Task: estimate the PBE result for cubic Br6PTl3 in Fm-3m (at p = 1 GPa).
Answer: length of lattice vector a 11.11 Å, crystal density 5.446 g cm⁻³, mean NN distance 2.876 Å and avg. 1NN shell distance (Tl site) 3.746 Å

Q: What does PBE give for hexagonal AlN3Ti2V2 in P63mc (at p = 4 GPa)?
A: The length of lattice vector a is 2.942 Å, the cell length c is 22.80 Å, the crystal density is 5.181 g cm⁻³, the mean NN distance is 2.124 Å, the shortest bond length from Ti to its first coordination sphere is 2.015 Å and the distance from titanium to the furthest atom in its first coordination sphere is 2.120 Å.

Task: estimate the PBEsol result for tetragonal GeO10Zr4 in I4/mmm (at p = 12 GPa).
Answer: length of lattice vector a 3.497 Å, cell length c 24.77 Å, crystal density 6.549 g cm⁻³, mean NN distance 2.135 Å, shortest bond length from O to its first coordination sphere 2.102 Å and distance from oxygen to the furthest atom in its first coordination sphere 2.519 Å

Q: What does r²SCAN give for trigonal HfN3TiZr in P3m1?
A: The length of lattice vector a is 3.158 Å, the cell length c is 7.693 Å, the crystal density is 8.989 g cm⁻³, the mean NN distance is 2.204 Å, the shortest bond length from N to its first coordination sphere is 2.152 Å and the distance from nitrogen to the furthest atom in its first coordination sphere is 2.308 Å.

Q: What does PBE+U give for trigonal In3Ni2O14V3 in P31m?
A: The length of lattice vector a is 8.349 Å and the cell length c is 5.345 Å.

Task: estimate the r²SCAN result for B2 MoW.
Answer: length of lattice vector a 3.164 Å, crystal density 14.66 g cm⁻³, mean NN distance 2.740 Å and smallest separation between any tungsten atom and another atom 2.740 Å

Task: estimate the PBE result for Ru2Co3Cu5 in P-6m2.
Answer: length of lattice vector a 2.604 Å, cell length c 20.66 Å, crystal density 9.534 g cm⁻³ and mean NN distance 2.546 Å

Q: What does PBE give for Cd2BiTaO6 in R-3 (-3% biaxial strain in the (0001) plane)?
A: The length of lattice vector a is 5.646 Å, the cell length c is 15.02 Å, the crystal density is 8.541 g cm⁻³, the mean NN distance is 2.070 Å, the shortest bond length from Bi to its first coordination sphere is 2.344 Å and the distance from bismuth to the furthest atom in its first coordination sphere is 2.344 Å.

Task: estimate the PBE result for beta-NaFeO2-type GeN2Zn (+1.2% (010) biaxial strain).
Answer: length of lattice vector a 5.577 Å, unit cell dimension b 6.447 Å, cell length c 5.312 Å, crystal density 5.774 g cm⁻³, mean NN distance 1.927 Å and shortest bond length from N to its first coordination sphere 1.879 Å
In the lab, GeN2Zn (Pna21) shows a = 5.45 Å (powder, neutron diffraction, on the paper's own axes).

Q: What does PBEsol give for a two-dimensional crystal of Mo4S6SeTe?
A: The length of lattice vector a is 6.388 Å, the unit cell dimension b is 11.04 Å, the mean NN distance is 2.425 Å, the height difference Δz between the highest and lowest atoms is 3.490 Å, the shortest bond length from S to its first coordination sphere is 2.384 Å and the distance from sulfur to the furthest atom in its first coordination sphere is 2.404 Å.

Q: What does PBEsol give for Ir2O7Pb2 pyrochlore (-1% (111) biaxial strain)?
A: The length of lattice vector a is 10.22 Å, the crystal density is 11.34 g cm⁻³, the mean NN distance is 2.045 Å, the shortest bond length from Pb to its first coordination sphere is 2.211 Å, the distance from lead to the furthest atom in its first coordination sphere is 2.219 Å and the lattice strain Δd/d0 of the (111) planes is 0.635 %.

Task: estimate the r²SCAN result for orthorhombic O5Ta2 in Pmm2.
Answer: length of lattice vector a 3.839 Å, unit cell dimension b 7.334 Å, cell length c 6.198 Å, crystal density 8.409 g cm⁻³, mean NN distance 1.937 Å and smallest separation between any tantalum atom and another atom 1.920 Å
In experiments on O5Ta2 (phase not stated), the density is 8.2 g/cm³ (given as specific gravity).